DFT results

## rhombohedral LiThNSe (R-3m)
HSEsol+SOC results
calculated energy band gap: 2.58 eV

## monoclinic Ti6Al3C2N (Cm)
LDA results
calculated energy band gap: 0.00 eV

## trigonal CsPbO6I (P312), at a pressure of 5 GPa
LDA results
calculated energy band gap: 1.78 eV

## 1T-PdSe2, at a pressure of 5 GPa
PBEsol results
calculated energy band gap: 0.00 eV
observed: PdSe2 (layered pentagonal, Pbca) at ambient pressure: band gap 0.5 eV (optical transmission and reflection)